DFT results

compound	space group	case	functional	remark	result	experimental value
tetragonal Th₂N₂S	I4/mmm, #139	-	SevenNet-0+D3(BJ) (machine-learned potential)	without LO-TO splitting	ω_max(Γ) 592 1/cm	-
GaTeCl	-	sheet	DFT (PBE)	-	ionisation energy 6.6 eV	-
monoclinic Zn₂Pb₂SSe₃	Pm, #6	-	PBE+SOC	-	calculated direct gap Eg,dir 0.551 eV	-
orthorhombic MgSiAs₂O₈	Amm2, #38	-	r2SCAN meta-GGA	-	volume per atom 11 Å³/atom	-
trigonal GaAlCu₂O₄	P3̄m1, #164	-	DFT (PBEsol)	-	electron effective mass 0.54 m0	-
trigonal GaBaLiF₆	P3̄1c, #163	-	DFT (PBE)	-	volume per atom 15 Å³/atom	-
Mn2Rh3Au3	P-4m2	-	MACE-MPA-0 (machine-learned potential)	without LO-TO splitting	ω_max(Γ) 201 1/cm	-
rhombohedral ZnHfO₃	R32, #155	uniaxially strained by +2.25% along [0001]	SevenNet-l3i5 (machine-learned potential)	-	strain energy 2.892 meV atom⁻¹; uniaxial stress (+ tensile, − compressive) 3.415 GPa	-
tetragonal CdBaPF	P4/nmm, #129	-	DFT (PBEsol)	-	a-axis lattice constant 4.297 Å; cell parameter along the c axis 9.359 Å; theoretical density 5.760 g/cm³; mean nearest-neighbour distance 2.652 Å	a = 4.33 Å (powder)
tetragonal ordered Hf₀.₅Ti₀.₅N	P4/mmm, #123	-	r2SCAN meta-GGA	-	theoretical density 9.928 g/cm³; mean nearest-neighbour distance 2.198 Å; a-axis lattice constant 3.111 Å; cell parameter along the c axis 4.396 Å; mean bond length between the Ti site and its 6 nearest neighbours 2.199 Å	-
Sc4BN5	C2/m	-	PET-MAD-S 1.6 (machine-learned potential)	-	lowest Γ-point phonon frequency excluding acoustic modes (imaginary reported as negative) -611.1 1/cm	-
trigonal NbSi₇C₈	P3m1, #156	-	DFT (PBE)	-	DOS near EF (about ±0.4 eV) 0.129 states/eV per atom	-
cubic CoTi	Pm3̄m, #221	-	r2SCAN meta-GGA	doubtful	net magnetic moment μ 0.4 μ_B/atom	-
cubic ordered Si₀.₁₂₅Ge₀.₈₇₅	P4̄3m, #215	-	DFT-LDA	-	calculated energy gap 0.2 eV	-
CdZnGa4O8	F-43m	-1.2% biaxial strain in the (110) plane	DFT (PBEsol)	doubtful	directional harmonic mean hole mass ⟨1/mh*⟩⁻¹ 1.899 m0	-
orthorhombic Ti₂YKO₆	Amm2, #38	-	SevenNet-l3i5 (machine-learned potential)	-	volume per atom 12 Å³/atom	-